Calculated properties

When Dion–Jacobson layered perovskite CsLaNb2O7 (under uniaxial strain of +2.25% in the [001] direction) is calculated with MACE-MPA-0 (machine-learned potential), the V/N is 16.5 Å³/atom. In experiments on unstrained CsLaNb2O7 (P4/mmm), the volume is 15.49 Å³/atom (296 K, diffraction).
We ran DFT (PBEsol) on Fe3Co6InAl2 in Immm and found that its DOS near E_F (about ±0.4 eV) is 0.512 states/eV per atom, its degree of spin polarisation around E_F is -13.83 % and its maximum site-projected spin moment is 2.744 μ_B.
When NaCdSb in Pnma (-2.4% biaxial strain in the (100) plane) is calculated with r2SCAN+D3(BJ), the energy relative to the unstrained structure is 9.524 meV atom⁻¹ and the average in-plane stress (tensile positive) is -2.538 GPa.
We ran PBE+D3(BJ) on NaCl-type RbBr and found that its enthalpy of formation is -2.01 eV per atom. Experiment gives it a formation enthalpy of -394.6 kJ/mol (cubic, 298 K).
When WMn2P12 in C2/c is calculated with DFT (PBE), the unit-cell parameter a is 16.00 angstrom, the lattice parameter b is 5.733 angstrom, the unit-cell parameter c is 10.58 angstrom and the angle between the a and c axes of the conventional cell is 115.9 degrees.
When Pb3SSeTe in Cm is calculated with DFT (PBE), the calculated smallest valence-to-conduction band gap at the same k-point is 0.584 eV.
We ran DFT (r2SCAN) on cubic Ag2O (remark: without LO-TO splitting) and found that its top zone-centre optical mode is 551 cm⁻¹. In experiments on it, the highest zone-centre phonon is 540 cm⁻¹ (powder, 300 K, far-infrared absorption).
When SnO2 in I4/m (+1.6% uniaxial strain along [001]) is calculated with rigid-ion Morse (force field), the energy relative to the unstrained structure is 3.329 meV atom⁻¹ and the uniaxial tensile stress (negative in compression) is 4.407 GPa.
When SbTe3 in R3m (at 8 GPa) is calculated with DFT (PBE), the calculated band gap is 0.00 eV.
We ran DFT (PBEsol) on SnSiO4 in P2 (-1% uniaxial strain along [010]) and found that its V/N is 13.9 Å³/atom.
We ran DFT (PBEsol) on MnFe2Ni3 in Pmmm and found that its unit-cell parameter a is 2.450 angstrom, its lattice parameter b is 3.547 angstrom, its unit-cell parameter c is 7.373 angstrom, its crystallographic density D_x is 8.881 g cm⁻³, its mean NN distance is 2.449 angstrom and its shortest bond length from Mn to its first coordination sphere is 2.450 angstrom.
When a freestanding sheet of BiSbSTe2 is calculated with MACE-MPA-0+D3(BJ) (machine-learned potential), the lowest Γ-point phonon frequency excluding acoustic modes (imaginary reported as negative) is 39.68 cm⁻¹.
We ran PET-OMAD-S (machine-learned potential) on ScTi3N4 in Pm-3m and found that its V/N is 9.7 Å³/atom.
When a freestanding sheet of ordered PbS0.5Se0.5 is calculated with DFT (PBE) (remark: doubtful), the ionization potential is 4.32 eV.
We ran revPBE+SOC on a freestanding sheet of ordered W0.5Mo0.5S2 (uniaxial ΔL/L_0 = -0.75% along the in-plane direction orthogonal to a shortest lattice vector) and found that its ionization potential is 5.60 eV.
When pyrite-type RuS2 in Pa-3 is calculated with DFT (PBE), the V/N is 15.0 Å³/atom. In experiments on RuS2 (Pa-3), the volume is 14.72 Å³/atom (diffraction).
We ran DFT (LDA) on GaS in P63mc (+1.12% shear strain between [1-100] and [11-20]) and found that its calculated band gap is 1.31 eV. In the lab, unstrained GaS (β) shows a band gap of 2.5 eV (indirect).
We ran RPBE on ZrTiS4 in P-4m2 and found that its V/N is 20.2 Å³/atom.
We ran HSE06@PBE on YGaAlN3 in P2_1 (under uniaxial strain of +2.4% in the [010] direction) and found that its calculated smallest valence-to-conduction band gap at the same k-point is 4.177 eV.
We ran DFT (r2SCAN) on a freestanding sheet of BN (both in-plane lattice constants changed by +0.75%) and found that its energy relative to the unstrained structure is 3.215 meV atom⁻¹ and its mean in-plane 2D stress (positive = tensile) is 2.695 N/m.
We ran DFT (LDA) on VGe2Sb in R3m ((0001)-plane biaxial strain: +2.4%) and found that its V/N is 19.4 Å³/atom.
We ran PET-OMat-S (machine-learned potential) on WCrB8 in C2/m and found that its incompressibility is 262 GPa.
We ran MACE-MPA-0 (machine-learned potential) on SrPbHf2O6 in I-42m (remark: without LO-TO splitting) and found that its top zone-centre optical mode is 766 cm⁻¹.
We ran DFT (PBE) on cubic PbZrO3 in Pm-3m (remark: doubtful) and found that its orientationally averaged effective hole mass (harmonic average) is 1.633 m0.
We ran DFT (PBE) on Ca2N in R-3m (P = 3 GPa) and found that its V/N is 22.3 Å³/atom. Experimentally, Ca2N (R-3m) at ambient pressure has a volume of 24.02 Å³/atom (298 K, diffraction).
When a sheet of NbWS4 (+3% biaxial strain in its plane) is calculated with DFT (PBE), the DOS near E_F (about ±0.2 eV) is 0.409 states/eV per atom, the energy relative to the unstrained structure is 25.44 meV atom⁻¹ and the mean in-plane 2D stress (positive = tensile) is 4.165 N/m.
When ordered Sr0.5Ca0.5RuO3 in Amm2 is calculated with MACE-MPA-0 (machine-learned potential), the incompressibility is 151 GPa.
We ran PBE+rVV10L on FeCoO3 in R-3 (remark: doubtful: it includes the strain energy of another functional's geometry) and found that its enthalpy of formation is -1.18 eV per atom.
When Pt3IrAl4 in R3 (under uniaxial strain of +2% in the [0001] direction) is calculated with r2SCAN+rVV10, the DOS near E_F (about ±0.2 eV) is 0.447 states/eV per atom, the energy relative to the unstrained structure is 3.542 meV atom⁻¹ and the uniaxial tensile stress (negative in compression) is 3.922 GPa.
When Ta5VC6 in C2/m is calculated with DFT (PBEsol), the V/N is 10.7 Å³/atom.
When W2MoS6 in P3m1 ((0001)-plane biaxial strain: -1.5%) is calculated with GFN1-xTB (tight binding) (remark: doubtful: it relaxed to a cell whose proportions differ from the given one's by over 8%), the V/N is 16.6 Å³/atom.
We ran GFN1-xTB (tight binding) on ordered Si0.5Ge0.25Sn0.25 in Pmm2 (remark: without LO-TO splitting) and found that its top zone-centre optical mode is 457 cm⁻¹.